First-principles data

With LDA, we obtain for Ge13C (space group I-4m2, #119) a computed band-gap energy of 0.00 eV. Calculations on La2PdPtAu2Al4 (space group Amm2) with GGA-PBEsol (remark: doubtful) yield a density of states within about 0.2 eV of the Fermi energy of 0.593 states/eV per atom. Calculations on Ti4IrZn3 (space group Pmmm, #47) with r²SCAN (remark: doubtful: it relaxed to a cell whose proportions differ from the given one's by over 8%) yield a bulk modulus K of 147 GPa. With r²SCAN, we obtain for AgCd2AlSe4 (space group Cm, #8) a mean distance between the aluminum site and the 4 closest atoms of 2.451 Å. Measurements on unstrained CoPt (P4/mmm) find a net moment of 1.2 μB/atom. Calculations on fct CoPt (-0.75% biaxial strain in the (001) plane) with r²SCAN yield a net magnetization of 1.21 μB/atom. With PBEsol+SOC, we obtain for MnCuSn (space group I4mm, #107) (at 8 GPa) a net magnetization of 1.04 μB/atom. Calculations on PbZrN2 (space group R-3m, #166) (on the lattice of CaZrN2) with HISS yield a computed band-gap energy of 0.78 eV. Calculations on Hf4N3 (space group R-3m, #166) (-1.5% biaxial strain in the (0001) plane) with r²SCAN yield a perpendicular strain ε_⊥ along the (0001) normal of 0.944 %. Calculations on In2Al3AsP4 (space group R3m, #160) (+0.8% biaxial strain in the (0001) plane) with r²SCAN yield a cell volume per atom of 23.3 Å³/atom. With SOGGA11, we obtain for SrRuNi3O8 (space group R-3m, #166) a net magnetization of 0.30 μB/atom. Calculations on Hg2Zn3S4Te (space group R3m, #160) with GGA-PBEsol yield an enthalpy of formation of -0.45 eV atom⁻¹. With rMS-RPBEl, we obtain for KAg2AsO4 (space group I222, #23) a computed direct gap E_g,dir of 1.519 eV. Calculations on Mg2Zn2S3Se (space group R3m) with GGA-PBEsol yield an E_onset (α = 10 μm⁻¹) of 3.552 eV, a reflectivity R(λ = 589 nm) of 19.95 %, a refractive index at 589 nm of 2.611, an extinction coefficient k at 589 nm of 0.077, a refractive index at 193 nm of 2.382 and an extinction coefficient k at 193 nm of 1.754. Calculations on Sr2CrNbO6 (space group C2/m, #12) (spins ferromagnetic) with GGA-PBEsol yield an enthalpy of formation of -2.87 eV atom⁻¹. Experiment gives Au (Fm-3m) a volume of 16.88 Å³/atom (293 K, diffraction). With GGA-PBEsol, we obtain for Au (space group Fm-3m) a cell volume per atom of 17.3 Å³/atom. Calculations on HfTa2SiC4 (space group P3m1, #156) with r2SCAN-L yield an enthalpy of formation of -0.15 eV atom⁻¹. When TeO2 (P212121) is measured, the volume is 15.23 Å³/atom (diffraction). Calculations on gamma-TeO2 (space group P212121) with SG4 yield a cell volume per atom of 15.1 Å³/atom. Calculations on Co2Ag2Ir3 (space group Cm, #8) (+1.6% biaxial strain in the (001) plane) with HSE (remark: doubtful: it relaxed to a cell whose proportions differ from the given one's by over 8%) yield a net magnetization of 0.89 μB/atom. Calculations on In3AlP2Sb2 (space group Pm, #6) with r²SCAN yield a relative energy vs. Fmm2 ordering of 13.02 meV atom⁻¹. Calculations on TiW3Si2C6 (space group P3m1, #156) with r²SCAN (remark: doubtful: the average over energy may be far from the value at the Fermi level itself, and can even change the other way) yield a density of states within about 0.4 eV of the Fermi energy of 0.371 states/eV per atom. Calculations on KV2S2O (space group P4/mmm, #123) (+0.8% biaxial strain in the (001) plane) with HSE03 yield a computed band-gap energy of 0.00 eV. With rev-vdW-DF2, we obtain for CSe2 (space group Cmce) a median energy of optical excitations of 3.186 eV. Calculations on Pb2SeS3 (space group Pma2) with GGA-PBEsol yield an enthalpy of formation of -0.33 eV atom⁻¹. With AM05, we obtain for FeCoPtAu5 (space group Pmm2, #25) a density of states within about 0.2 eV of the Fermi energy of 0.622 states/eV per atom, a spin polarization around the Fermi energy of -54.18 % and a largest local spin magnetic moment μ_spin of 2.967 μ_B.